Computed values

Ti₅TaC₆ (C2/m, No. 12), (131) slab by DFT (r2SCAN) (remark: on (131), N next to Ti, H to C) → E_ads(dissociated NH₃, adjacent fragments, r2SCAN) 0.11 eV
AgGa₁₅As₁₅I (Cm, No. 8), NSP calculation by r2SCANh → formation enthalpy -0.40 eV atom⁻¹
ordered Ba₁.₅Sr₀.₅Ge (Pmc2₁, No. 26), (010) slab by DFT (r2SCAN) → surface formation energy 0.44 J/m^2
Sc₄GaS₅ (R3̄m, No. 166) by DFT (r2SCAN) → D_calc 3.59 g/cm³, formation energy ΔEcp relative to the most competing phases 164 meV atom⁻¹, cohesive energy Ec 5.20 eV atom⁻¹, DOS(EF) 0.41 per eV per atom
MgHf₂B₃ (P3̄m1, No. 164) by DFT (r2SCAN) → total magnetic moment per atom 0.00 μB/atom
CdBe₄Te₅ (Cmc2₁, No. 36), (530) slab by r2SCAN+rVV10 → surface formation energy 0.46 J/m^2
PbMg₃₈O₃₉ (I4/m, No. 87) by the study of doping limits (r2SCAN, against HSE06's band edges) → lowest Fermi level attainable by p-type doping, referenced to the VBM -0.77 eV, n-type doping limit below the CBM 4.25 eV
Ba3Ge2Si2Te (I-42m) by an optimally tuned hybrid (PBE-based, with a spin-orbit correction) → calculated lowest direct band gap minus fundamental band gap from the optimally tuned hybrid 0.00 eV
Na₂InGaSe₄ (P2/m, No. 10) by hybrid DFT (HSE06) → atomic volume 24.5 Å³ per atom
Li2CrO4 (R-3) by DFT (r2SCAN) → bulk elastic modulus 50 GPa
CuAl₂PN₄ (I4̄2m, No. 121), (101) slab by DFT (r2SCAN) → ionization potential (IP) 4.73 eV
Y₂O₂(CO₃) (Cmcm, No. 63) by hybrid DFT (HSE06) → calculated VBM–CBM gap 6.03 eV
Mg2Sn7Te10 (P-3m1) by DFT (r2SCAN) → total magnetic moment per atom 0.00 μB/atom
NaBaHO (F4̄3m, No. 216) by r2SCAN+rVV10 → total magnetic moment per atom 0.00 μB/atom
BaRu₂O₆ (P3̄1m, No. 162) by a learned potential, on slabs that it relaxed and DFT didn't → average surface energy of the equilibrium crystal shape from slabs relaxed with a machine-learned potential rather than DFT 0.72 J/m^2, fractional contribution of the dominant facet family to the Wulff surface area, using MLFF-relaxed rather than DFT-relaxed slabs 44 %, Wulff shape flatness (MLIP-relaxed slabs, no DFT relaxation) 1.05, Wulff shape elongation (MLIP-relaxed slabs, no DFT relaxation) 1, Wulff particle sphericity Ψ (surface slabs relaxed by a machine-learning force field, not DFT) 0.96
h-BN (P6₃/mmc, No. 194) by HSE06+D3 → atomic volume 9.0 Å³ per atom; vs lab value: volume 9.04 Å³/atom (diffraction)
NaTbS2 (R-3m) by hybrid DFT (HSE06) (remark: 4f levels left out) → calculated VBM–CBM gap 3.17 eV
RbAgZrSeS₂ (Cmcm, No. 63) by r2SCAN+rVV10 → calculated VBM–CBM gap 0.78 eV
Pd₂MnIn (Fm3̄m, No. 225), (110) slab by PET-MAD, on structures that it relaxed and DFT didn't (remark: on (110), next to Mn and Pd) → dissociative adsorption energy of H₂ with fragments on neighboring sites, relaxed and evaluated with a machine-learned potential -1.53 eV
Mn₄Nb₂O₉ (P3̄c1, No. 165) by r2SCAN+U → maximum magnetic moment on an individual atom 4.20 μ_B, volume magnetization μ0M 0.00 T, lowest energy among non-FM spin configurations, referenced to FM -42 meV per magnetic atom; vs lab value: ordered moment 5 μB (for Mn, approximate, neutron diffraction)
Zr₂TiSi (P4₂/n, No. 86), (120) slab by DFT (r2SCAN) → surface formation energy 1.82 J/m^2
Y₁₁PdW₁₂O₄₈ (Pm, No. 6) by r2SCAN+U (remark: the magnetic order is undecided) → total magnetic moment per atom 0.12 μB/atom
Be₂SiO₄ (Cc, No. 9) by hybrid DFT (HSE06) → total magnetic moment per atom 0.00 μB/atom
GaVO₄ (Immm, No. 71) by DFT (r2SCAN) → formation enthalpy -2.28 eV atom⁻¹